Computed values

Within MACE-MPA-0 (machine-learned potential), the wurtzite tin monocarbide (10-10) surface (12.3 Å film, hydrogen-capped) is found to have a surface energy γ relative to the bulk crystal and gas-phase H₂ of -0.555 J/m2.
Within GGA-PBE, the (11-20) surface of ScAlO3 in R3c (7.6 Å film) is found to have an electron affinity of 2.72 eV.
Within r²SCAN, the rock-salt calcium monoselenide (001) surface (5.9 Å film) is found to have an electron affinity of 2.19 eV. In experiments on CaSe (Fm-3m), the electron affinity is 2.32 eV (temperature dependence of conductivity and thermionic emission).
Within GGA-PBEsol, AlGaIn₂O₆ in R-3, no. 148 (remark: without LO-TO splitting) is found to have a highest phonon wavenumber at q = 0 (without LO–TO splitting) of 670 cm⁻¹.